Calculated properties

CAM-B3LYP gives Al7As5Sb2 (I-4m2) (remark: doubtful: the k-mesh, or the interpolation on it, may be too coarse) a calculated VBM–CBM gap of 6.4 eV.
DFT-HSE06 predicts that MgP2 (Pna21, no. 33) has a calculated VBM–CBM gap of 2.1 eV.
DFT-HSE06 predicts that ordered InGa0.5Al0.5Sb0.5As2.5 (Cm, no. 8) (under uniaxial strain of +1.5% in the [001] direction) has a calculated VBM–CBM gap of 0.6 eV.
DFT-HSE06 gives Cu5Ag (P4/mmm, no. 123) (at 20 GPa) a calculated VBM–CBM gap of 0.0 eV.
DFT-r2SCAN predicts that TiTa3Zr4Ge4 (I-42m, no. 121) has a calculated VBM–CBM gap of 0.0 eV.
DFT-HSE06 gives SmLiS2 (R-3m, no. 166) a calculated VBM–CBM gap of 0.0 eV.
DFT-HSE06 predicts that HgSiSbH (P3m1) has a calculated VBM–CBM gap of 1.9 eV.
SCAN gives In2AlSe2S2 (C2/m, no. 12) a calculated VBM–CBM gap of 0.0 eV.
DFT-r2SCAN gives AlMoB4 (P6/mmm, no. 191) (under uniaxial strain of -2.4% in the [1-100] direction) a calculated VBM–CBM gap of 0.0 eV.
ωB97X gives wurtzite Si0.5Ge0.5 (at 1.5 GPa) a calculated VBM–CBM gap of 5.2 eV. In the lab, Si0.5Ge0.5 (alloy, amorphous) shows an optical gap of 1.43 eV (film, hydrogenated a-Si,Ge:H, about 50 at.% Ge, magnetron sputtered, Tauc plot).
HISS gives W2OF8 (C2/m, no. 12) (remark: doubtful: the cells may be in different spin or electronic states, so their differences needn't come from the stated change) a calculated VBM–CBM gap of 1.6 eV.
r2SCAN+rVV10 predicts that NiMn3 (Pm-3m, no. 221) (remark: doubtful) has a calculated VBM–CBM gap of 0.0 eV.
DFT-HSE06 gives TaGaO4 (Cmmm, no. 65) (under uniaxial strain of +1% in the [100] direction) a calculated VBM–CBM gap of 3.5 eV. Experimentally, unstrained TaGaO4 (P2/c) has a band gap of 4.61 eV (powder, diffuse reflectance).
mBJ gives CdHgZnSe3 (P3m1) a calculated VBM–CBM gap of 1.1 eV.
DD-RSH-CAM gives InYF4 (C2/c, no. 15) a calculated VBM–CBM gap of 4.9 eV.
DFT-r2SCAN predicts that MnNb4 (I4/m, no. 87) (biaxial ε∥ = +2%, (001) plane) has a calculated VBM–CBM gap of 0.0 eV.
DFT-HSE06 predicts that hexagonal diamond Sn (biaxial ε∥ = -1%, (0001) plane) has a calculated VBM–CBM gap of 0.0 eV. In the lab, unstrained Sn (α, Fd-3m) shows a band gap of 0.0 eV (0 K).
DFT-PBEsol gives AgCsPo (P4/nmm, no. 129) (biaxial ε∥ = +2%, (001) plane) a calculated VBM–CBM gap of 0.4 eV.
DFT-HSE06 predicts that GaNb4SiN2 (P-6m2, no. 187) has a calculated VBM–CBM gap of 0.0 eV.
rMS-RPBEl gives ZnCu2I4 (I-42m, no. 121) a calculated VBM–CBM gap of 1.9 eV. Experiment gives ZnCu2I4 (I-42m) a band gap of 3.1 eV (film, optical absorption).
HSE06+D3(BJ) predicts that AuNO2F6 (P2/m) (at 0.5 GPa) has a calculated VBM–CBM gap of 4.3 eV.
HSEsol predicts that VSi2 (Cmcm) has a calculated VBM–CBM gap of 0.0 eV. As measured, VSi2 (P6222) has a band gap of 0 eV (a metal, no gap).
DD-r2SCANH gives SnSe2 (R-3m) a calculated VBM–CBM gap of 1.2 eV. Measurements on SnSe2 (P-3m1) find a band gap of 1.0 eV (n-type).
DFT-HSE06 predicts that MgSr2Ba (P4mm, no. 99) (constrained to the BaSr2Zn lattice) has a calculated VBM–CBM gap of 0.0 eV.
DFT-r2SCAN gives Hf4ScN4 (I4/m, no. 87) a calculated VBM–CBM gap of 0.0 eV.
DFT (LDA) gives BiAuRb2 (Cmcm, no. 63) a calculated VBM–CBM gap of 0.7 eV.
BLYP predicts that Ca4PTe2Cl (I4/mmm, no. 139) has a calculated VBM–CBM gap of 1.8 eV.
r2SCAN0 gives AsSeI (P3m1) a calculated VBM–CBM gap of 2.4 eV.
WC predicts that Ag2Si (R-3m, no. 166) has a calculated VBM–CBM gap of 0.0 eV.
r2SCANh predicts that TlAgCs2F6 (Fm-3m, no. 225) has a calculated VBM–CBM gap of 2.2 eV.
HISS predicts that Tl2GaAl2N5 (I-4m2) has a calculated VBM–CBM gap of 1.6 eV.
DFT (LDA) gives Cd2SrRb2S4 (C2/m, no. 12) (biaxial ε∥ = +2%, (001) plane) a calculated VBM–CBM gap of 1.4 eV.